Calculated properties

Q: What does r²SCAN+D3(BJ)-ATM give for silica (C222$_{1}$) (shear strain of +2.4% between the [100] and [010] directions)?
A: The calculated direct gap E$_{g}$,dir is 6.332 eV.
In the lab, unstrained SiO2 (P42/mnm) shows an optical gap of 8.75 eV (single crystal, 290 K, optical absorption threshold).

Q: What does vdW-DF-cx give for Nb$_{4}$Ir (I4/m)?
A: The mean atomic volume is 16.9 Å^3/atom.

Task: estimate the GGA-PBEsol result for InGa$_{2}$NSb$_{2}$ (Cm).
Answer: ΔH$_{f}$ 0.05 eV per atom

Task: estimate the r²SCAN result for ordered AgCd$_{0.5}$Zn$_{1.5}$Al$_{0.5}$Ga$_{0.5}$S$_{4}$ (P1).
Answer: calculated bandgap energy 2.21 eV

Task: estimate the GGA-PBEsol result for ordered Sc$_{0.5}$Al$_{0.5}$N (R$\bar{3}$m) (-1.6% [11$\bar{2}$0] uniaxial strain).
Answer: softest optical mode frequency at q = 0 (negative if unstable) 211.9 cm-1, lattice thermal conductivity at 300 K, averaged over x, y and z 29.40 W/(m K), lattice thermal conductivity κ$_{⊥}$ (normal to c) at 300 K 29.76 W/(m K), lattice thermal conductivity parallel to c (300 K) 28.68 W/(m K) and average κ$_{L}$ at 300 K (isotopically pure) 29.41 W/(m K)

Q: What does HSE give for Nb$_{4}$Mo (I4/m) (ε$_{biax}$ = -0.5% in the (001) plane)?
A: The mean atomic volume is 17.2 Å^3/atom.

Q: What does HSE give for W$_{3}$TaGeSi$_{7}$ (P4mm)?
A: The calculated bandgap energy is 0.00 eV.

Q: What does GGA-PBEsol give for GaSb (Fm-3m)?
A: The D(E) averaged from about 0.2 eV below to about 0.2 eV above E$_{F}$ is 0.555 states/eV per atom, the mean Fermi velocity ⟨v$_{F}$⟩ is 11.78 10⁵ m/s and the ΔE relative to the ZB phase is 149.4 meV atom⁻¹.

Task: estimate the r²SCAN result for MgCd2AsClI2 (Pm).
Answer: softest optical mode frequency at q = 0 (negative if unstable) 26.20 cm-1, average electronic part of the relative permittivity 4.619 and directionally averaged long-wavelength refractive index 2.149

Q: What does HSE give for ordered In$_{0.75}$Al$_{0.25}$As$_{0.75}$Sb$_{0.25}$ (Pmm2)?
A: The softest optical mode frequency at q = 0 (negative if unstable) is 53.44 cm-1.

Q: What does r²SCAN+rVV10 give for ZrPtSe$_{2}$Te$_{2}$ (P3m1)?
A: The D(E) averaged from about 0.2 eV below to about 0.2 eV above E$_{F}$ is 0.171 states/eV per atom.

Q: What does GGA-PBEsol give for ordered In$_{0.8}$Al$_{0.2}$N (I$\bar{4}$m2)?
A: The elastic constant C$_{44}$ is 87.81 GPa, the ν$_{VRH}$ is 0.317, the theoretical Vickers hardness (H$_{v}$, empirical model) is 9.227 GPa, the isotropic aggregate V$_{P}$ is 5.954 km s⁻¹, the polycrystalline transverse sound velocity is 3.080 km s⁻¹ and the Debye characteristic temperature from elastic data is 422.5 K.

Task: estimate the DD-RSH-CAM result for CsScSe$_{2}$ (P$\bar{3}$m1).
Answer: calculated direct gap E$_{g}$,dir 2.833 eV

Q: What does r²SCAN give for Hf$_{2}$ZrInC (P4/mmm) (in the unit cell of Hf$_{2}$TiInC) (remark: without LO-TO splitting)?
A: The highest Γ-point phonon frequency is 788 cm-1.

Task: estimate the Hartree-Fock result for Ga2Al5As2Sb5 (R3m) (+1.2% uniaxial strain along [0001]).
Answer: strain-induced change in total energy 1.677 meV atom⁻¹ and longitudinal stress in uniaxial tension (+) or compression (−) 1.573 GPa

Task: estimate the SCAN result for VFe3 (Pm-3m) (remark: doubtful).
Answer: D(E) averaged from about 0.2 eV below to about 0.2 eV above E$_{F}$ 0.948 states/eV per atom, mean Fermi velocity ⟨v$_{F}$⟩ 2.288 10⁵ m/s, spin polarization ratio near the Fermi energy -93.27 % and largest atomic spin magnetic moment 2.324 Bohr magnetons

Task: estimate the GGA-PBEsol result for PdCoSi$_{2}$ (P2$_{1}$).
Answer: ΔH$_{f}$ -0.52 eV per atom

Task: estimate the r²SCAN+D3(BJ) result for tetraarsenic pentasulfide (P2$_{1}$).
Answer: m$_{h}$* (harmonic average over directions) 1.292 m_e

Q: What does r²SCAN give for CaCu2Sn2 (C2/m) (-1.5% uniaxial strain along [001], other dimensions held)?
A: The mean NN distance is 2.654 Å, the d$_{min}$(Ca–first shell) is 3.085 Å and the longest Ca–X distance (X = first-shell neighbor) is 3.831 Å.

Q: What does HSE give for SrAuAg (P-1)?
A: The mean atomic volume is 25.6 Å^3/atom.

Task: estimate the HSE result for Cd2Si2PSbAs2 (C2).
Answer: mean atomic volume 24.7 Å^3/atom

Q: What does HISS give for InGa$_{2}$BAs$_{4}$ (R3m) (ε$_{biax}$ = -0.8% in the (0001) plane)?
A: The mean atomic volume is 21.2 Å^3/atom.

Task: estimate the r²SCAN result for manganese distannide (Pnnm) (remark: not the ground state).
Answer: D(E) averaged from about 0.2 eV below to about 0.2 eV above E$_{F}$ 0.506 states/eV per atom, spin polarization ratio near the Fermi energy -38.95 % and largest atomic spin magnetic moment 3.493 Bohr magnetons
Experimentally, MnSn2 (I4/mcm) has an ordered moment of 2.33 μB (for Mn, neutron diffraction).

Task: estimate the GGA-PBEsol result for ordered PbMnS$_{1.5}$Te$_{0.5}$ (Pm) (remark: not the ground state).
Answer: Debye characteristic temperature from elastic data 137.9 K

Task: estimate the GGA-PBEsol result for SrIrGe$_{2}$ (R$\bar{3}$m) (remark: without LO-TO splitting).
Answer: highest Γ-point phonon frequency 203 cm-1

Q: What does GGA-PBEsol give for YRuPdSi$_{2}$ (I$\bar{4}$m2) (remark: without LO-TO splitting)?
A: The highest Γ-point phonon frequency is 452 cm-1.

Task: estimate the DFT-LDA result for La2RuSe (P4/mmm) (remark: doubtful).
Answer: mean Fermi velocity ⟨v$_{F}$⟩ 3.296 10⁵ m/s

Q: What does r²SCAN give for AgAlTe2 (I-42d) (+0.8% biaxial strain in the (110) plane) (remark: without LO-TO splitting)?
A: The highest Γ-point phonon frequency is 311 cm-1.

Q: What does r²SCAN give for LiBa$_{4}$CuC$_{2}$O$_{10}$ (I$\bar{4}$2m) (-0.75% [100] uniaxial strain)?
A: The calculated bandgap energy is 1.41 eV.

Task: estimate the GGA-PBEsol result for layered lithium cobalt oxide (R$\bar{3}$m).
Answer: softest optical mode frequency at q = 0 (negative if unstable) 246.2 cm-1, lattice thermal conductivity at 300 K, averaged over x, y and z 28.68 W/(m K), lattice thermal conductivity κ$_{⊥}$ (normal to c) at 300 K 39.45 W/(m K), lattice thermal conductivity parallel to c (300 K) 7.146 W/(m K) and average κ$_{L}$ at 300 K (isotopically pure) 29.19 W/(m K)
Experiment gives it a thermal conductivity of 4 W/(m K) (polycrystal, 280 K, steady-state).

Task: estimate the DFT-LDA result for TiNbSi$_{2}$ (Pmc2$_{1}$).
Answer: calculated bandgap energy 0.00 eV

Q: What does GGA-PBEsol give for aluminum nitride (shear strain of +1.5% between the [1$\bar{1}$00] and [11$\bar{2}$0] directions)?
A: The calculated direct gap E$_{g}$,dir is 4.074 eV.
Measurements on unstrained AlN (2H, P63mc) find a band gap of 6.2 eV (300 K).